First-principles data

GaPtAg6 [P4/mmm, #123] was studied in r²SCAN, where its density equals 11.28 g/cm³, its mean nearest-neighbour (NN) spacing equals 2.858 Å, its mean separation ⟨d⟩ between platinum and its 12 closest neighbors equals 2.874 Å and its mean separation ⟨d⟩ between gallium and its 12 closest neighbors equals 2.874 Å.

IrCuS3 [C2/m] was studied in r²SCAN, where its density equals 6.813 g/cm³, its mean nearest-neighbour (NN) spacing equals 2.264 Å, its a-axis length equals 6.073 Å, its lattice parameter b equals 10.65 Å, its c lattice constant equals 5.957 Å and its angle between the a and c axes of the conventional cell equals 117.1 deg.

Within HSE, Al3In3PAs5 [P1] is found to have a density of 4.602 g/cm³, a mean nearest-neighbour (NN) spacing of 2.471 Å, an a-axis length of 7.138 Å, a lattice parameter b of 7.138 Å, a c lattice constant of 7.934 Å and a mean separation ⟨d⟩ between indium and its 4 closest neighbors of 2.612 Å.

Within r²SCAN, CaMgAu5 [I-4m2, #119] is found to have a density of 12.82 g/cm³, a mean nearest-neighbour (NN) spacing of 2.812 Å, an a-axis length of 7.114 Å, a c lattice constant of 5.369 Å and a mean separation ⟨d⟩ between gold and its 10 closest neighbors of 2.921 Å.

Ca2Bi2O4IBr [Pm, #6] was studied in GGA-PBEsol, where its density equals 6.296 g/cm³, its mean nearest-neighbour (NN) spacing equals 2.486 Å, its mean separation ⟨d⟩ between iodine and its 22 closest neighbors equals 3.764 Å and its mean separation ⟨d⟩ between bromine and its 22 closest neighbors equals 3.764 Å.

Pd10Au2InBi3 [Pmmm] was studied in r²SCAN, where its density equals 13.07 g/cm³, its mean nearest-neighbour (NN) spacing equals 2.860 Å, its a-axis length equals 5.901 Å, its lattice parameter b equals 5.936 Å, its c lattice constant equals 7.975 Å and its mean separation ⟨d⟩ between indium and its 12 closest neighbors equals 2.873 Å.

Measurements on FeS2 (Pnnm) find a density of 4.8 g/cm³ (marcasite) and a = 4.445, b = 5.425, c = 3.386 Å (diffraction, on the paper's own axes). Within GGA-PBEsol, marcasite FeS2 [Pnnm] is found to have a density of 5.114 g/cm³, a mean nearest-neighbour (NN) spacing of 2.192 Å, an a-axis length of 4.367 Å, a lattice parameter b of 5.333 Å, a c lattice constant of 3.344 Å and an average S nearest-neighbor distance of 2.192 Å.

PdPtCu2 [P4/mmm] was studied in r²SCAN, where its density equals 13.37 g/cm³, its mean nearest-neighbour (NN) spacing equals 2.586 Å, its mean separation ⟨d⟩ between palladium and its 8 closest neighbors equals 2.586 Å and its mean separation ⟨d⟩ between platinum and its 8 closest neighbors equals 2.586 Å.

In3GaSb4 [Amm2, #38] was studied in GGA-PBEsol, where its density equals 5.345 g/cm³, its mean nearest-neighbour (NN) spacing equals 2.746 Å, its a-axis length equals 4.548 Å, its lattice parameter b equals 11.22 Å, its c lattice constant equals 10.97 Å and its mean separation ⟨d⟩ between antimony and its 4 closest neighbors equals 2.789 Å.

Sr2Mg3CdSb2Bi2 [Cm, #8] was studied in r²SCAN, where its density equals 5.425 g/cm³, its mean nearest-neighbour (NN) spacing equals 3.004 Å, its a-axis length equals 17.89 Å, its lattice parameter b equals 4.773 Å, its c lattice constant equals 8.262 Å and its angle between the a and c axes of the conventional cell equals 117.5 deg.

Measurements on YAlO3 (Pnma) find a density of 5.35 g/cm³ (perovskite, from unit-cell volume) and a = 5.329, b = 7.37, c = 5.178 Å (single crystal, single-crystal X-ray diffraction, on the paper's own axes). Within HSE, YAlO3 [Pnma, #62] is found to have a density of 5.373 g/cm³, a mean nearest-neighbour (NN) spacing of 1.970 Å, an a-axis length of 5.328 Å, a lattice parameter b of 7.360 Å, a c lattice constant of 5.166 Å and a mean separation ⟨d⟩ between yttrium and its 8 closest neighbors of 2.396 Å.

Within r²SCAN, Mn8Co4SiGe3 [P-43m, #215] is found to have a density of 7.355 g/cm³, a mean nearest-neighbour (NN) spacing of 2.542 Å, an a-axis length of 5.925 Å, a mean separation ⟨d⟩ between germanium and its 8 closest neighbors of 2.581 Å and a mean separation ⟨d⟩ between silicon and its 8 closest neighbors of 2.520 Å.

Within r²SCAN, AlGa3S6 [Cm, #8] is found to have a density of 2.931 g/cm³, a mean nearest-neighbour (NN) spacing of 2.244 Å, an a-axis length of 12.56 Å, a lattice parameter b of 6.778 Å, a c lattice constant of 6.748 Å and an angle between the a and c axes of the conventional cell of 122.3 deg.

CdHg3Mg2O6 [P1, #1] was studied in r²SCAN, where its density equals 7.763 g/cm³, its mean nearest-neighbour (NN) spacing equals 2.054 Å, its a-axis length equals 5.570 Å, its lattice parameter b equals 6.161 Å, its c lattice constant equals 6.170 Å and its mean separation ⟨d⟩ between mercury and its 4 closest neighbors equals 2.284 Å.

Within HSE, Cs2CaICl3 [Immm, #71] is found to have a density of 3.046 g/cm³, a mean nearest-neighbour (NN) spacing of 2.968 Å, an a-axis length of 5.463 Å, a lattice parameter b of 6.135 Å, a c lattice constant of 17.54 Å and an average I nearest-neighbor distance of 3.067 Å.

Within r²SCAN, Zr3VN [C2/m, #12] is found to have a density of 6.324 g/cm³, a mean nearest-neighbour (NN) spacing of 2.136 Å, an a-axis length of 7.046 Å, a lattice parameter b of 9.998 Å, a c lattice constant of 6.096 Å and an angle between the a and c axes of the conventional cell of 124.1 deg.

Within rVV10, HfTiTe6 [P1] is found to have a density of 7.011 g/cm³, a mean nearest-neighbour (NN) spacing of 2.892 Å, an a-axis length of 7.162 Å, a lattice parameter b of 9.798 Å, a c lattice constant of 10.87 Å and a mean separation ⟨d⟩ between hafnium and its 8 closest neighbors of 3.030 Å.

Within r2SCAN+D3(BJ), BiSbSSe2 [P2/m, #10] is found to have a density of 6.385 g/cm³, a mean nearest-neighbour (NN) spacing of 2.809 Å, an a-axis length of 7.005 Å, a lattice parameter b of 4.033 Å, a c lattice constant of 9.869 Å and an angle between the a and c axes of the conventional cell of 103.8 deg.

Within r²SCAN, Ba2Sn2S3O3 [Fmmm] is found to have a density of 5.553 g/cm³, a mean nearest-neighbour (NN) spacing of 2.431 Å, an a-axis length of 8.236 Å, a lattice parameter b of 9.374 Å, a c lattice constant of 10.17 Å and a mean separation ⟨d⟩ between oxygen and its 2 closest neighbors of 2.090 Å.

Hf3TiNi2Si4 [Amm2, #38] was studied in r²SCAN, where its density equals 8.957 g/cm³, its mean nearest-neighbour (NN) spacing equals 2.456 Å, its a-axis length equals 4.020 Å, its lattice parameter b equals 8.768 Å, its c lattice constant equals 8.553 Å and its mean separation ⟨d⟩ between titanium and its 15 closest neighbors equals 2.929 Å.

Cr4Ru8BeSn3 [Pm-3m] was studied in GGA-PBEsol (remark: not the ground state), where its density equals 10.37 g/cm³, its mean nearest-neighbour (NN) spacing equals 2.565 Å, its a-axis length equals 6.048 Å, its mean separation ⟨d⟩ between tin and its 8 closest neighbors equals 2.657 Å and its mean separation ⟨d⟩ between beryllium and its 8 closest neighbors equals 2.510 Å.

Zr2Pd2InBi [I-42d, #122] was studied in HSE, where its density equals 9.107 g/cm³, its mean nearest-neighbour (NN) spacing equals 2.742 Å, its a-axis length equals 6.392 Å, its c lattice constant equals 12.84 Å and its mean separation ⟨d⟩ between bismuth and its 4 closest neighbors equals 2.777 Å.

MoWSi6C8 [Amm2, #38] was studied in r²SCAN, where its density equals 5.041 g/cm³, its mean nearest-neighbour (NN) spacing equals 1.917 Å, its a-axis length equals 6.338 Å, its lattice parameter b equals 6.337 Å, its c lattice constant equals 8.929 Å and its mean separation ⟨d⟩ between tungsten and its 4 closest neighbors equals 2.023 Å.

Within r²SCAN, NbBC [P-6m2] is found to have a density of 6.918 g/cm³, a mean nearest-neighbour (NN) spacing of 1.859 Å, an a-axis length of 2.865 Å, a c lattice constant of 15.63 Å, a mean separation ⟨d⟩ between boron and its 3 closest neighbors of 1.684 Å and a mean separation ⟨d⟩ between carbon and its 3 closest neighbors of 1.684 Å.